Computed values

With revTPSS, we obtain for In<sub>2</sub>SSe (110) (No. 31) (slab thickness = 7.6 Å) a valence band maximum below the vacuum level of 5.63 eV.
With HISS, we obtain for GaRu<sub>2</sub>Sc<sub>3</sub> (No. 123) a DOS within ~0.4 eV of E<sub>F</sub> of 0.349 states/eV per atom.
Calculations on molybdenum replacing hafnium (Mo<sub>Hf</sub>) in Hf<sub>3</sub>Pd<sub>4</sub> (No. 148) (1 in every 12 substituted) with r²SCAN yield a DOS within ~0.4 eV of E<sub>F</sub> of 0.588 states/eV per atom.
Calculations on LaNi<sub>2</sub>ScSi<sub>2</sub> (11-20) (No. 164) (slab thickness = 4.1 Å) with r2SCAN+rVV10 yield a work function Φ of 3.46 eV.
With r²SCAN, we obtain for Ag<sub>2</sub>BeI<sub>4</sub> (No. 121) a heat of formation of -0.60 eV per atom.
With LDA, we obtain for O<sub>2</sub>Sc<sub>2</sub>Sn (100) (No. 139) (slab thickness = 7.1 Å) a DOS within ~0.2 eV of E<sub>F</sub> of 0.259 states/eV per atom.
Calculations on Cl<sub>6</sub>LaNa<sub>3</sub> (11-20) (No. 148) (slab thickness = 10.5 Å) with HSE06 yield a mean nearest-neighbour distance of 2.720 angstrom, a slab thickness between the outermost nuclei of 9.669 angstrom and a separation of the closest pair of atoms of 2.641 angstrom.
With PET-MAD-S 1.6 (machine-learned potential), we obtain for HfZr3SiC2 (Cmcm) an arithmetic mean of the Voigt and Reuss shear moduli of 105.0 GPa, an aggregate Young's modulus Y (VRH) of 256.3 GPa, an ω<sub>max</sub>(Γ) of the simulation cell of 568.8 cm^-1, an energy of mixing ΔE<sub>mix</sub> (reference states: Zr<sub>4</sub>SiC<sub>2</sub> and Hf<sub>4</sub>SiC<sub>2</sub>, both in space group Cmcm) of 7.956 meV atom⁻¹, a ν<sub>VRH</sub> of 0.220 and a polycrystalline longitudinal elastic wave velocity v<sub>l</sub> of 6.246 km/s.
With PBEsol+DMFT, we obtain for Cr substituting for Zn in wurtzite ZnSe (P63mc) (1 in 18) a largest lasting magnetic moment of any d shell in the paramagnetic regime of 3.916 μB and a largest unscreened (instantaneous) d-shell local moment of 3.981 μB.
Calculations on LiAlS2 (I-42d) with HSE06 yield a theoretical VBM–CBM gap of 4.60 eV.
With rev-vdW-DF2, we obtain for C<sub>4</sub>HfNb<sub>2</sub>V (No. 139) a DOS within ~0.2 eV of E<sub>F</sub> of 0.395 states/eV per atom.
Calculations on the (010) surface of Ta5Mo3 (C2/m) (6.4 Å film) with HSE06 yield a theoretical VBM–CBM gap of 0.00 eV.
With LDA, we obtain for germanium replacing tin (Ge<sub>Sn</sub>) (12-fold site) in SbSn<sub>3</sub>Y<sub>2</sub> (No. 141) (1 in every 12 substituted) (remark: doubtful: it includes the strain energy of another functional's geometry) a substitution energy E<sub>sub</sub> of 0.04 eV.
With HSE06, we obtain for Ni substituting for Rh (site 2 of 2) in Rh3In (I4/mmm) (3.7% Ni) a DOS within ~0.4 eV of E<sub>F</sub> of 0.566 states/eV per atom.
With HSE06, we obtain for AuCu (110) (No. 141) (slab thickness = 12.0 Å) (remark: doubtful: it includes the strain energy of another functional's geometry) a surface energy γ of 1.18 J/m2.
Calculations on hexagonal cobalt(II) sulfide (10-10) (slab thickness = 5.7 Å) with rev-vdW-DF2 yield a work function Φ of 5.33 eV. In the lab, CoS (P63/mmc) shows a work function of 4.21 eV (powder, UPS).
With BEEF-vdW, we obtain for the (001) surface of AgCuSb (I4/mmm) (12.6 Å film) a work function Φ of 4.45 eV.
With HSE06, we obtain for the (010) surface of NbP2 (C2/m) (9.7 Å film) a theoretical VBM–CBM gap of 0.00 eV.
Calculations on H<sub>2</sub>SeZr (No. 160) with evGW0@r2SCAN yield a theoretical VBM–CBM gap of 1.18 eV.
With PET-OMAD-S (machine-learned potential), we obtain for AuGeLa (No. 194) a V/N of 23.1 Å³ per atom. As measured, AuGeLa (P63mc) has a volume of 23.45 Å³/atom (diffraction).
Calculations on CaZn (No. 166) with r2SCAN+rVV10 yield a DOS within ~0.4 eV of E<sub>F</sub> of 0.690 states/eV per atom.
With HSE06, we obtain for a neutral niobium vacancy (V<sub>Nb</sub>) in NbSi (No. 198) (32-atom simulation cell) a DOS within ~0.4 eV of E<sub>F</sub> of 0.416 states/eV per atom.
With r2SCAN+D3(BJ), we obtain for neutral arsenic on the gallium site (As<sub>Ga</sub>) (site 1 of 2) in As<sub>2</sub>GaIn (No. 121) (32-atom simulation cell) a theoretical HOMO-LUMO gap of 0.000 eV.
Calculations on palladium replacing silver (Pd<sub>Ag</sub>) (next to 8 Ca) in Ag<sub>5</sub>Ca<sub>6</sub>Ir (No. 12) (1 in every 15 substituted) with r²SCAN yield a DOS within ~0.4 eV of E<sub>F</sub> of 0.520 states/eV per atom.